Computed values

K3Mn5Al2Ge2O18 [P2_1, No. 4] by DFT-HSE06 -> computed band gap Eg 2.37 eV
Rb8Sr6Lu6SnTe7O42 [R-3, No. 148] by DFT-r2SCAN -> shear elastic modulus 92 GPa, modulus of elasticity 227 GPa
MnAgAs [P4/nmm, No. 129] by DFT-r2SCAN -> density 7.35 g/cm3, cohesive energy of the solid 3.19 eV/atom, density of states at the Fermi level 0.183 per eV per atom
CuFe3O6 [Ia-3, No. 206] by r2SCAN+U -> bulk elastic modulus 197 GPa
Ba2MnO3 [C2/c, No. 15] by r2SCAN+U -> volume per atom 17.8 Å³/atom; vs expt.: Ba2MnO3 (Cc): volume 17.88 Å³/atom (diffraction)
CaZr3P4 [R-3m, No. 166] by DFT-r2SCAN -> volume per atom 19.8 Å³/atom
GaSiO2(BO3) [P2_1/c, No. 14] by DFT-r2SCAN -> volume per atom 11.5 Å³/atom
YCoSi2 [Cmcm, No. 63] by DFT-r2SCAN -> density 5.26 g/cm3, energy relative to competing phases -6 meV per atom, cohesive energy of the solid 5.29 eV/atom, density of states at the Fermi level 0.44 per eV per atom
Ca3SnO5 [Cmc21], no spin by DFT-r2SCAN -> density 4.38 g/cm3, cohesive energy of the solid 5.44 eV/atom
TiVF6 [Fm-3m, No. 225], (100) surface by DFT-r2SCAN -> ionisation energy 5.16 eV
LaAgRuO4 [P4/mmm, No. 123] by DFT-r2SCAN -> computed band gap Eg 0.86 eV
NaHgP [P6_3/mmc, No. 194] by the relaxation of a second structure type (r2SCAN) -> DFT bandgap difference (half-Heusler minus original structure) 0.00 eV, [V(half-Heusler) − V(initial)]/V(initial) -5.5 %
Sc2InN2 [P-3m1, No. 164] by DFT-r2SCAN -> volume per atom 18.0 Å³/atom
TlTiF5 [Pnma] by r2SCAN+rVV10 -> net magnetization 0.00 μB per atom
Li7V5S12 [P-1, No. 2] by DFT-r2SCAN -> largest atomic magnetic moment 1.69 μ_B, magnetization 0.24 T, min(E_non-FM) − EFM 5 meV per magnetic atom
Cu2Ni2O5 [C2/m, No. 12] by r2SCAN+U -> formation enthalpy -0.90 eV/atom
Ga7Al4As11 [R3m] by AMSET (on r2SCAN's bands) -> electron mobility (μe) of the cell's absorber 3811.8 cm²/(V s), hole mobility (μh) of the cell's absorber 225.0 cm²/(V s)
YCoC [P42/mmc], (101) surface by DFT-r2SCAN -> E_vac − EF 2.82 eV
zinc pyrovanadate [P-1, No. 2] by DFT-r2SCAN -> formation enthalpy -2.23 eV/atom
CrRuTcO6 [R3] by r2SCAN+U -> shear elastic modulus 90 GPa, modulus of elasticity 228 GPa
Mo3O8 [P2/c, No. 13] by r2SCAN+U -> density 3.48 g/cm3, energy relative to competing phases 47 meV per atom
TiTaO3 [P1] by r2SCAN+U -> largest atomic magnetic moment 0.73 μ_B, magnetization 0.00 T
SrCoPdP2 [Cmme, No. 67] by DFT-r2SCAN -> formation enthalpy -0.83 eV/atom
Li4TeO5 [I4/m, No. 87] by DFT-r2SCAN -> net magnetization 0.00 μB per atom